Calculated properties

Calculations on TiAuZnAl (space group F-43m) with HSE06 yield an average DOS within approximately ±0.2 eV of the Fermi level of 0.461 states/eV per atom, an avg. Fermi velocity v<sub>F</sub> of 4.198 10⁵ m/s, a modulus of rigidity (Hill average) of 18.70 GPa, a Young's modulus E in the Hill approximation of 53.55 GPa, an elastic stiffness constant C<sub>11</sub> of 137.9 GPa and an elastic stiffness constant C<sub>12</sub> of 128.0 GPa.
Calculations on LaAuZnSb<sub>2</sub> (space group P3m1) with HSE06 yield a theoretical bandgap of 0.20 eV.
With HSE06, we obtain for IrCo<sub>2</sub>Al<sub>3</sub> (space group P4/mmm) (remark: doubtful) an average volume per atom of 12.2 Å³ per atom.
Calculations on NbVB<sub>8</sub> (space group C2/m) (at a pressure of 6 GPa) with r²SCAN yield an average volume per atom of 8.3 Å³ per atom.
Calculations on PdPtBr<sub>6</sub> (space group R-3) with PET-MAD-S 1.6 (machine-learned potential) (remark: without LO-TO splitting) yield an ω<sub>max</sub>(Γ) of 203 cm-1.
Calculations on In3BN2P2 (space group P-4m2) (-0.75% biaxial strain in the (001) plane) with HSE06 yield a min. optical phonon freq. at Γ (imag. as negative) of 74.78 cm-1.
With HSE06+D3(BJ), we obtain for TiTe<sub>2</sub>S (space group P2<sub>1</sub>/m) a theoretical bandgap of 0.00 eV.
With MACE-MPA-0 (machine-learned potential), we obtain for Mn<sub>2</sub>FeGe (space group F-43m) a heat of formation of -0.10 eV/atom.
Calculations on W<sub>3</sub>Rh<sub>5</sub> (space group Amm2) (at a pressure of 4.5 GPa) with r²SCAN yield a theoretical bandgap of 0.00 eV.
With PBEsol, we obtain for Sr<sub>2</sub>BN<sub>2</sub>I (space group R-3m) a heat of formation of -1.39 eV/atom.
Calculations on NiAl7 (space group Fm-3m) with HSE06 (remark: doubtful: the k-mesh, or the interpolation on it, may be too coarse) yield an average DOS within approximately ±0.2 eV of the Fermi level of 0.292 states/eV per atom.
Calculations on CaAuCuGe2 (space group I-4m2) with PET-OMat-S (machine-learned potential) (remark: without LO-TO splitting) yield an ω<sub>max</sub>(Γ) of 240 cm-1.
Calculations on Tl<sub>2</sub>Ga<sub>2</sub>AlSb<sub>5</sub> (space group R3m) with r²SCAN yield a ρ<sub>calc</sub> of 6.098 g/cc, a ⟨d<sub>NN</sub>⟩ of 2.706 angstrom, a lattice parameter a of 4.496 angstrom, a lattice constant c of 55.26 angstrom and an average distance from the Tl site to its 4 nearest neighbors of 2.837 angstrom.
Calculations on Zr<sub>3</sub>O<sub>4</sub> (space group I4/mmm) with PBEsol yield an average volume per atom of 12.1 Å³ per atom.
With vdW-DF-C09, we obtain for CsBrF<sub>2</sub> (space group R-3m) (+0.75% isotropic strain within the (0001) plane) an average volume per atom of 22.6 Å³ per atom.
With PBEsol, we obtain for VCuAl2 (space group P4/mmm) (remark: without LO-TO splitting) an ω<sub>max</sub>(Γ) of 391 cm-1.
With r²SCAN, we obtain for In<sub>6</sub>NP<sub>4</sub>As (space group R3) (+2% isotropic strain within the (0001) plane) a strain energy E<sub>s</sub> of 8.780 meV/atom and an avg. in-plane stress (+ = tension) of 2.804 GPa.
With PET-MAD-S 1.6 (machine-learned potential), we obtain for NaSnAs (space group P3m1) a min. optical phonon freq. at Γ (imag. as negative) of 99.20 cm-1, an isotropic average of the lattice thermal conductivity tensor at room temperature of 2.786 W/(m·K), a lattice thermal conductivity perpendicular to the c axis at room temperature of 3.444 W/(m·K), a κ<sub>L</sub>,c(300 K) of 1.471 W/(m·K) and an average κ<sub>L</sub> at room temperature (isotopically pure) of 2.821 W/(m·K).
With r²SCAN, we obtain for Pt<sub>7</sub>Cu (space group Fm-3m) an average volume per atom of 14.9 Å³ per atom. In the lab, it shows a volume of 14.77 Å³/atom (diffraction).
Calculations on CaLaNiCu (space group Amm2) with HSE12s yield an average DOS within approximately ±0.2 eV of the Fermi level of 0.621 states/eV per atom and an avg. Fermi velocity v<sub>F</sub> of 3.865 10⁵ m/s.
Calculations on BaMgS<sub>2</sub> (space group Cmcm) with r²SCAN yield a conduction-band effective mass of 0.49 m_e.
With MS2, we obtain for BaMgSiSn<sub>2</sub> (space group I-4m2) (at the lattice parameters of BaMgGaSn<sub>2</sub>) an average DOS within approximately ±0.2 eV of the Fermi level of 0.301 states/eV per atom.
With r²SCAN+rVV10, we obtain for RaSrF2 (space group R-3m) a theoretical bandgap of 0.00 eV.
With r²SCAN+D3(BJ), we obtain for NiSe<sub>2</sub> (space group P-3m1) (remark: without LO-TO splitting) an ω<sub>max</sub>(Γ) of 276 cm-1.
With vdW-DF-cx, we obtain for VMo (space group Cmmm) an average volume per atom of 14.3 Å³ per atom.
With r²SCAN+SOC, we obtain for Mo5WH6 (space group P-62m) a heat of formation of 0.04 eV/atom.
With LDA, we obtain for Rb<sub>2</sub>NaAsBr<sub>2</sub>Cl<sub>4</sub> (space group I4/mmm) a conduction-band effective mass of 0.47 m_e.
With HSE06, we obtain for ordered Mg<sub>0.5</sub>Zn<sub>0.5</sub>Se (space group Pmn2<sub>1</sub>) a theoretical E<sub>g</sub>^dir of 2.891 eV.
Calculations on ordered In<sub>0.5</sub>Ga<sub>0.5</sub>N (space group R3m) (biaxially strained by +2% in the (0001) plane, cell otherwise fixed) with PBEsol yield a strain energy E<sub>s</sub> of 10.58 meV/atom and an avg. in-plane stress (+ = tension) of 6.644 GPa.
With PET-MAD-S 1.6 (machine-learned potential), we obtain for LaSc<sub>5</sub>N<sub>6</sub> (space group P-3m1) an average volume per atom of 12.3 Å³ per atom.
Calculations on VSnS<sub>2</sub>Se<sub>2</sub> (space group Pm) (at a pressure of 6 GPa) with r²SCAN+D3(BJ) (remark: without LO-TO splitting) yield an ω<sub>max</sub>(Γ) of 327 cm-1.
Calculations on rhombohedral BaBiO<sub>3</sub> (space group R-3) with PET-OMat-S (machine-learned potential) (remark: without LO-TO splitting) yield an ω<sub>max</sub>(Γ) of 463 cm-1. When BaBiO3 (monoclinic distorted perovskite, C2/m) is measured, the highest zone-centre phonon is 570 cm⁻¹ (Raman scattering).